First-principles data

We ran r²SCAN on Mn4Co5Zn (space group P4/mmm) and found that its atomic volume is 12 Å³/atom.
We ran r²SCAN+rVV10 on BaSb2Se4 (space group Cmcm) and found that its atomic volume is 29 Å³/atom. In the lab, BaSb2Se4 (P21/c) shows a volume of 29.31 Å³/atom (diffraction).
We ran r²SCAN on TiCrFeGa (space group F-43m) and found that its atomic volume is 13 Å³/atom.
When Ag4RhF7 (space group F-43m) is calculated with r²SCAN, the atomic volume is 18 Å³/atom.
When Sc2FeRh9 (space group P4/mmm) is calculated with r²SCAN, the atomic volume is 14 Å³/atom.
We ran r²SCAN+rVV10 on Sr3GeI8 (space group C222) and found that its atomic volume is 45 Å³/atom.
When potassium isocyanate (space group Ima2) is calculated with r²SCAN, the atomic volume is 16 Å³/atom.
When SrYb2O4 (space group Pnma) is calculated with r²SCAN, the atomic volume is 14 Å³/atom. Measurements on it find a volume of 13.99 Å³/atom (diffraction).
When YbAg2Se2 (space group P-3m1) is calculated with r²SCAN, the atomic volume is 23 Å³/atom.
When Ca2LaCu2GaO7 (space group Ima2) is calculated with r²SCAN+U, the atomic volume is 13 Å³/atom.
When K3Zn2MnF9 (space group P4/mmm) is calculated with r²SCAN+U, the atomic volume is 14 Å³/atom.
We ran r²SCAN on GdV6Sn6 (space group P6/mmm) and found that its atomic volume is 19 Å³/atom.
When La2Rh4SnAs3 (space group P-4m2) is calculated with r²SCAN, the atomic volume is 19 Å³/atom.
When C3H14FInN2O6P2 (space group P-1) is calculated with r²SCAN+rVV10, the atomic volume is 9 Å³/atom. As measured, C3H14FInN2O6P2 (P-1) has a volume of 9.14 Å³/atom (293 K, diffraction).
We ran r²SCAN on K2MnH5 (space group P4/mmm) and found that its atomic volume is 16 Å³/atom.
When Cs2LaPuS4 (space group P2/m) is calculated with r²SCAN+rVV10, the atomic volume is 31 Å³/atom.